Calculated properties

* Li2RaSiS4 [I-42m]: DFT (r2SCAN) static dielectric constant ε0 9
* ordered In0.75Al0.25P0.75As0.25 [R3m, No. 160]: DFT (LDA) cell volume per atom 24 A^3/atom
* CuAu [P-3m1, No. 164]: DFT (r2SCAN) E_form 0.1 eV/atom [measured: CuAu (P4/mmm): formation enthalpy -17.99 kJ/mol (320 K, liquid tin solution calorimetry)]
* ordered Mg0.5Hg0.5SnP2 [I-4, No. 82]: PET-OMAD-S (machine-learned potential) E_form -0.1 eV/atom
* Ag2Cu [I4/mcm, No. 140]: PET-OMAD-S (machine-learned potential) (remark: without LO-TO splitting) highest-frequency Γ mode without LO–TO splitting 287 cm^-1
* silver aluminum sulfide [R-3m, No. 166]: DFT (r2SCAN) lattice parameter a 3.525 Å, cell length c 21.83 Å, density 4.219 g/cm3, mean distance to the closest neighbouring atom 2.369 Å, smallest first-neighbour distance of aluminum 2.405 Å, distance from Al to its farthest first-shell neighbor 2.405 Å [measured: AgAlS2 (chalcopyrite, I-42d): density 3.94 g/cm³]
* zinc-blende BeS [F-43m], +3% biaxial strain in the (001) plane, other dimensions held: DFT (r2SCAN) mean distance to the closest neighbouring atom 2.152 Å, smallest first-neighbour distance of beryllium 2.152 Å, distance from Be to its farthest first-shell neighbor 2.152 Å
* HfTaGe4 [C2/m, No. 12]: hybrid DFT (HSE06) lowest zone-center optical phonon frequency (negative if imaginary) 108.0 cm^-1